Calculated properties

Fe$_2$PtPdNi$_2$(101) surface (P4/mmm), 7.7 Å slab by DFT (r2SCAN) → mean distance to the nearest neighbour 2.455 Å, distance between the film's outermost nuclei 6.427 Å, shortest distance between two atoms 2.362 Å
Na$_2$Cu$_2$ZrS$_4$(010) surface (C2/m), 3.7 Å slab by DFT (PBEsol) → electron affinity 2.94 eV
Ba$_2$AlGa$_3$Se$_8$ (Pm) by DFT-LDA (remark: doubtful: it includes the strain energy of another functional's geometry) → energy of mixing from BaGa2Se4 and BaAl2Se4 in the Cccm structure 0.528 meV/atom
LaNi$_2$SnP(100) surface (P4/nmm), 4.3 Å slab by DFT-LDA (remark: doubtful) → density of states within about 0.2 eV of the Fermi level 0.819 states/eV per atom
CaCd$_3$O$_2$S$_2$ (Pmm2) by hybrid DFT (HSE06) → formation energy -1.27 eV per atom
VFe$_2$PdPt$_5$ (Fmm2) by DFT (r2SCAN) (remark: doubtful) → density 15.95 g/cm³, mean distance to the nearest neighbour 2.636 Å, lattice constant a 3.881 Å, lattice constant b 11.69 Å, lattice constant c 11.43 Å, mean distance from Pd to its 12 nearest neighbours 2.756 Å
SnGe$_7$Se$_8$ (Cm) by GW (G0W0 from HSE06) → calculated band gap 1.33 eV
Hg$_2$Zn$_3$Se$_3$Te$_2$(010) surface (Cm), 6.3 Å slab by DFT (r2SCAN) → surface energy 0.28 J/m²
Sr3Au6Zn3AlGa2 (F222) by DFT (r2SCAN) → formation energy -0.61 eV per atom
AuAl8 (I4/mmm) by EAM (force field) (remark: without LO-TO splitting) → highest zone-center phonon frequency 254 cm⁻¹
Co$_5$NiIn$_2$ (I4/mmm) by DFT (r2SCAN) → calculated band gap 0.00 eV
CaIrO3 (P6322), S substituting for O, 1 in 18 by DFT (PBEsol) → density of states within about 0.4 eV of the Fermi level 0.411 states/eV per atom
wolframite-type gallium tantalate, point defect P$_{O}$ (next to 1 Ga and 2 Ta), on 1 of 16 sublattice sites by DFT (PBEsol) → calculated widest gap near the Fermi level 1.337 eV, calculated gap between filled and empty levels 0.073 eV [expt.: undoped GaTaO4 (P2/c): band gap = 4.61 eV (powder, diffuse reflectance)]
GaAl$_2$B$_2$N$_5$ (Imm2) by DFT-LDA (remark: doubtful: it includes the strain energy of another functional's geometry) → formation energy -1.19 eV per atom
AgInP$_2$Se$_6$ (P$\bar{3}$1c), 2D form, 1 ML by r2SCAN+rVV10 → electron affinity 4.27 eV
Sr$_3$Pd$_2$Ge$_4$ (C2/m) by DFT (PBEsol) → volume 24.0 Å³ per atom
Pb$_5$HgSe$_6$ (C2/m) by PET-MAD-S 1.6 (machine-learned potential) → formation energy -0.58 eV per atom
Sr$_2$Ag(100) surface (Pnma), 8.8 Å slab by hybrid DFT (HSE06) → density of states within about 0.2 eV of the Fermi level 0.681 states/eV per atom
TiPtAuCu (I$\bar{4}$m2), point defect V$_{Au}^{0}$, 32-atom cell, μ$_i$ = μ$_i$(pure element) by hybrid DFT (HSE06) (remark: doubtful: it includes the strain energy of another functional's geometry) → formation energy 1.71 eV
Cs2TcCl4I2 (I4/mmm), neutral Cs vacancy, 36-atom cell by DFT-LDA → density of states within about 0.4 eV of the Fermi level 0.885 states/eV per atom
MgAg2GeSe4 (I-4) by PET-OMat-S (machine-learned potential) → volume 26.6 Å³ per atom
Pd$_3$Pt$_3$AlIn (C2/m) by DFT (PBEsol) → volume 15.1 Å³ per atom
CsMgBi (P4/nmm) by DFT (PBEsol) → hole mass (harmonic mean over directions) 0.390 m_e, shear modulus (Hill average) 11.11 GPa, Young's modulus (Hill average) 27.46 GPa, elastic constant C11 42.52 GPa, elastic constant C12 5.70 GPa
MnCo2 (Cmcm), (010) surface, 19.0 Å film by mBEEF (remark: doubtful: it includes the strain energy of another functional's geometry) → surface energy 2.04 J/m²
Ba$_2$IrAu (R3m) by DFT (r2SCAN) → lattice constant a 4.597 Å, lattice constant c 25.43 Å, density 7.106 g/cm³, mean distance to the nearest neighbour 2.999 Å, mean distance from Au to its 3 nearest neighbours 2.654 Å
ZrSe2I2 (C2/m), sheet, 4 layers by SCAN+rVV10 → ionization potential 5.98 eV
Ag12Zn3Ga (P4/mmm), neutral Ag-on-Zn antisite (site 1 of 2), 32-atom cell, from the pure elements by DFT (PBEsol) → formation energy 0.12 eV
Sr$_4$FePtO$_8$ (Cmmm) by r2SCAN-L → density of states within about 0.4 eV of the Fermi level 0.239 states/eV per atom, spin polarisation near the Fermi level 0.30 %, largest spin moment on one atom 3.065 μB
AuAgIn (I4mm) by DFT (PBEsol) → density of states within about 0.4 eV of the Fermi level 0.280 states/eV per atom, elastic constant C11 109.0 GPa, elastic constant C12 89.85 GPa, elastic constant C13 104.0 GPa, elastic constant C33 101.6 GPa, elastic constant C44 29.00 GPa
CaAg$_4$P$_2$ (P4$_2$/mnm) by hybrid DFT (HSE06) (remark: doubtful: it includes the strain energy of another functional's geometry) → formation energy -0.32 eV per atom
Sr$_2$RhCoSi$_2$ (P$\bar{4}$m2), point defect V$_{Sr}^{0}$, 24-atom simulation cell by r2SCAN+rVV10 → density of states within about 0.4 eV of the Fermi level 0.527 states/eV per atom
cesium tetrafluoroborate(010) surface (Pnma), 8.7 Å slab by HISS → calculated band gap 9.94 eV